DFT results

LiFeF4 (space group #65); DFT-PBEsol (remark: not the ground state); total magnetic moment per atom: 0.83 μB per atom
LiZnP (space group F-43m), -2% biaxial strain in the (001) plane; GW (G0W0@PBE); calculated direct gap Eg,dir: 2.334 eV
silica (space group #180), +3% isotropic strain within the (11-20) plane; non-SCC DFTB (tight binding); mean atomic volume: 13.4 Å3/atom [experimental value: unstrained SiO2 (P6222): volume 13.23 Å³/atom (diffraction)]
zinc tungstate (space group #13); HSE06@PBE; calculated VBM–CBM gap: 4.65 eV
Ge2SbAsTe5 (space group #156), +1.5% (0001) biaxial strain, out-of-plane dimension fixed; rev-vdW-DF2; strain-induced change in total energy: 4.201 meV/atom; ⟨σ∥⟩ (tension positive): 1.529 GPa
beta-tin nitride; DFT-PBEsol; G_VRH: 31.36 GPa; Young's modulus (Voigt–Reuss–Hill average): 86.23 GPa; ΔE relative to P31c: -3.47 meV/atom; Poisson's ratio (Hill): 0.375; Vickers hardness (empirical model): 4.735 GPa; polycrystalline longitudinal sound velocity: 5.156 km/s [experimental value: Sn3N4 (Fd-3m): Vickers hardness 11 GPa (load 1 N); Sn3N4 (γ, spinel, Fd-3m): shear modulus 64 GPa (nanoindentation)]
HfV3O8 (space group P2/m); DFT-PBEsol; average nearest-neighbor distance at the 6-coordinate V site: 1.930 angstrom
orthorhombic SiS2 (space group Ibam); HSE06@PBE; calculated VBM–CBM gap: 3.71 eV
magnesium tin nitride (space group #156), at 5 GPa; DFT-PBEsol; unit cell dimension a: 3.382 angstrom; lattice constant c: 5.461 angstrom; crystallographic density Dx: 5.252 g/cc; ⟨dNN⟩: 2.025 angstrom; shortest Mg nearest-neighbour distance: 2.035 angstrom; longest Mg–X distance (X = first-shell neighbor): 2.100 angstrom
Pb2CuH6 (space group #139); PET-OMAD-S (machine-learned potential) (remark: doubtful: it relaxed to a cell whose proportions differ from the given one's by over 8%); lowest zone-center optical phonon frequency (negative if imaginary): -124.8 1/cm
PbPdS2 (space group #74), at 4 GPa; DFT-r2SCAN; longest Pd–X distance (X = first-shell neighbor): 2.322 angstrom; volume change: -7.884 %
MgZnO2 (space group #46); SevenNet-l3i5 (machine-learned potential); total energy with respect to the Cmmm-ordered phase: -2.186 meV/atom